[r2SCAN+rVV10+SOC] rhenium molybdenum telluride (ReMoTe₄) [Pm, monoclinic]: computed electronic band gap = 0.00 eV
[HSE03] ordered Si₀.₅Ge₀.₅ [R-3m, rhombohedral], under uniaxial strain of +2% in the [11-20] direction: computed electronic band gap = 0.73 eV [measured: Si0.5Ge0.5 (alloy, amorphous): optical gap 1.43 eV (film, hydrogenated a-Si,Ge:H, about 50 at.% Ge, magnetron sputtered, Tauc plot)]
[HSEsol] Ti₃GeO₈ [Cm, monoclinic]: computed electronic band gap = 3.95 eV
[DFT (LDA)] In3GaN4 [Pm], +2% biaxial strain in the (010) plane: computed electronic band gap = 0.00 eV
[DFT-r2SCAN] chromium molybdenum oxide (CrMoO₆) [P4/n, tetragonal] (remark: doubtful: it relaxed to a cell whose proportions differ from the given one's by over 8%): computed electronic band gap = 0.22 eV
[rev-vdW-DF2] GeBi₄Te₇ [P-3m1, trigonal]: computed electronic band gap = 0.39 eV [measured: band gap 0.21 eV (electrical resistivity)]
[DFT-HSE06] Cu₃NbSe₂S₂ [Cmm2, orthorhombic], (001) biaxial strain, ε = +1%: computed electronic band gap = 2.35 eV
[PBE0] calcium titanium tin oxide (Ca₂TiSnO₆) [Fm-3m, cubic]: computed electronic band gap = 5.67 eV
[HSE06@PBE] ordered Ga₀.₇₅Al₀.₂₅P₀.₅As₀.₅ [Cm, monoclinic]: computed electronic band gap = 2.08 eV
[PBEsol+D3(BJ)] ordered SnS₁.₅Se₀.₅ [P3m1, trigonal], (0001) biaxial strain, ε = +0.5%: computed electronic band gap = 0.54 eV
[r2SCAN+rVV10] Bi₇AsSe₄ [P3m1, trigonal], sheared by +4.5% between the [1-100] and [0001] axes: computed electronic band gap = 0.00 eV
[DFT-PBE] calcium zinc fluoride (Ca₃ZnF₈) [Cmmm, orthorhombic]: computed electronic band gap = 5.95 eV
[HSE06@PBE] HfSnO4 [Cmmm], +1.6% biaxial strain in the (010) plane, other dimensions held: computed electronic band gap = 3.83 eV
[HSE06@PBE] CaMgO2 [P4/mmm]: computed electronic band gap = 4.78 eV
[PBE+D3(BJ)] monoclinic niobium ditelluride [C2/m, monoclinic], at 1.5 GPa: computed electronic band gap = 0.00 eV [measured: NbTe2 (C2/m) at ambient pressure: band gap 0 eV (a metal, no gap)]
[DFT-HSE06] ordered Hg₀.₅Zn₀.₅S [P6₃mc, hexagonal]: computed electronic band gap = 1.20 eV
[SCAN] hafnium titanium iridium silicide (HfTi₂IrSi₄) [Pm, monoclinic], (001) biaxial strain, ε = -1.2%: computed electronic band gap = 0.00 eV
[DFT-HSE06] YOCl [P4/nmm], on the lattice of CeOCl: computed electronic band gap = 6.24 eV
[r2SCAN+rVV10] Sn2SiC [R3m], at 6 GPa: computed electronic band gap = 0.00 eV
[LDA (VWN)] PtAgNiAl [Pmmm]: computed electronic band gap = 0.00 eV
[DFT-HSE06] TiTe2 [Fd-3m], on the lattice of SnTe2: computed electronic band gap = 0.00 eV [measured: unstrained TiTe2 (P-3m1): band gap 0 eV (metallic, no gap)]
[HSE06@PBE] ordered CsGeBr₁.₅I₁.₅ [Cm, monoclinic]: computed electronic band gap = 0.85 eV
[PBE+D3(BJ)] ordered InTe₀.₂₅Se₀.₂₅S₀.₅, two-dimensional (2D) nanosheet: computed electronic band gap = 1.39 eV
[HSEsol] SiGe7 [Pmm2], +2.25% shear strain between [100] and [010]: computed electronic band gap = 0.55 eV